We ran DFT-r2SCAN on orthorhombic RuNbGe [Ima2] and found that its mass density is 9.62 g/cm^3, its E_compound − E_competing phases is -1 meV atom⁻¹, its cohesive energy is 6.01 eV/atom and its density of states at the Fermi energy is 0.60 per eV per atom. Experimentally, ReK2Br6 (Fm-3m) has a formation enthalpy of -1036 kJ/mol (solution thermochemistry). When cubic ReK2Br6 is calculated with r²SCAN+rVV10, the ΔE_f is -1.17 eV/atom. When trigonal MnLiNaS2 [P3m1] is calculated with r²SCAN+rVV10, the largest local moment is 4.11 μB, the J_s is 0.00 T and the magnetic energy difference ΔE = E_other − E_FM (lowest-energy other order) is -101 meV per magnetic atom. In the lab, BaAgBi (P63/mmc) shows a volume of 32.17 Å³/atom (293 K, diffraction). When BaAgBi [P63/mmc] is calculated with DFT-PBE, the V/N is 34.1 Å^3/atom. We ran r²SCAN+rVV10 on tetragonal Nd2GeS [I4_1/amd] and found that its V/N is 25.9 Å^3/atom. We ran DFT-PBE on Heusler Ru2TiGa [Fm-3m] and found that its ΔE_f is -0.59 eV/atom. We ran r²SCAN, from the elastic constants on trigonal PdF2 [P-31m] and found that its polycrystalline longitudinal sound velocity is 4.57 km/s, its shear-wave speed in the polycrystal is 2.02 km/s and its Debye temperature (T_D) derived from the elastic tensor is 278 K. When rhombohedral MgBaTe2 [R-3m] is calculated with DFT-PBE, the magnetic moment per atom is 0.00 Bohr magnetons per atom. We ran r²SCAN+rVV10 on monoclinic ZrNa2GeSe4 [C2/c] and found that its magnetic moment per atom is 0.00 Bohr magnetons per atom. When cubic GaPd2Mg [Fm-3m] is calculated with DFT-PBE, the shear modulus G is 29 GPa and the modulus of elasticity is 80 GPa. When rhombohedral TcAuAgI6 [R3] is calculated with r²SCAN+rVV10, the V/N is 32.9 Å^3/atom. We ran r²SCAN+U on Cs2GaMoF6 [Fm-3m] and found that its largest local moment is 1.75 μB, its J_s is 0.00 T and its magnetic energy difference ΔE = E_other − E_FM (lowest-energy other order) is 0.0 meV per magnetic atom. When Cs4Mo2O7(O2) [Cm] is calculated with r²SCAN+U, the magnetic moment per atom is 0.00 Bohr magnetons per atom. We ran DFT-r2SCAN on Cd3V2O8 [C2/m] and found that its V/N is 12.8 Å^3/atom. We ran r²SCAN+U on tetragonal U4Rb3O12 [P4mm] and found that its mass density is 7.32 g/cm^3 and its E_compound − E_competing phases is 30 meV atom⁻¹. When triclinic Hg2Tl2Se3S [P1] is calculated with DFT-r2SCAN, the r2SCAN-calculated ε_inf is 8.12. When orthorhombic NbAgCs2Se4 [Fddd] is calculated with r²SCAN+rVV10, the calculated band gap is 2.10 eV. We ran r²SCAN+U on monoclinic CrMnSr2O6 [Cm] and found that its calculated minimum vertical gap between the valence and conduction bands is 0.26 eV. We ran DFT-r2SCAN on tetragonal ThSbS [P4/nmm] and found that its ΔE_f is -1.53 eV/atom. We ran r²SCAN+rVV10 on monoclinic InLiSi2Se6 [Cc] and found that its mass density is 4.12 g/cm^3, its E_compound − E_competing phases is 18 meV atom⁻¹ and its cohesive energy is 3.71 eV/atom. In the lab, AlNaO2 (R-3m) shows a density of 3.61 g/cm³ (α-NaFeO2 type, high-pressure form, synthesised at 110 kbar and 900 C). When α-AlNaO2 is calculated with DFT-PBEsol, the mass density is 3.59 g/cm^3. When trigonal Ca2SBr2 [P-3m1] is calculated with DFT-HSE06, the calculated minimum vertical gap between the valence and conduction bands is 5.30 eV. When Rb4PdBr2 [P4/mmm] is calculated with r²SCAN+rVV10, the magnetic moment per atom is 0.08 Bohr magnetons per atom. When tetragonal Mn2PrBaO5 [P4/mmm] is calculated with DFT-r2SCAN (remark: 4f moments left out), the largest local moment is 3.53 μB, the J_s is 0.00 T, the Fermi-level spin polarization magnitude is 0.0 % and the magnetic energy difference ΔE = E_other − E_FM (lowest-energy other order) is -135 meV per magnetic atom.